Simulation summary

crystal, space group, theory, result, experimental value
Mn15Si26, I-42d, r²SCAN+rVV10, lattice constant a 5.441 Å; lattice constant c 64.227 Å, a = 5.525 Å (298 K)
Nd4InSbS9, P43212, LDA, lattice constant a 9.935 Å; lattice constant c 27.494 Å, "a = 10.072, c = 27.829 Å (293 K, diffraction)"
boron nitride (BN), F-43m, rev-vdW-DF2, lattice constant a 3.619 Å, "a = 3.615 Å (zincblende, 298 K)"
BaCuSeF, P4/nmm, r²SCAN+D3, lattice constant a 4.196 Å; lattice constant c 9.113 Å, "a = 4.239, c = 9.122 Å"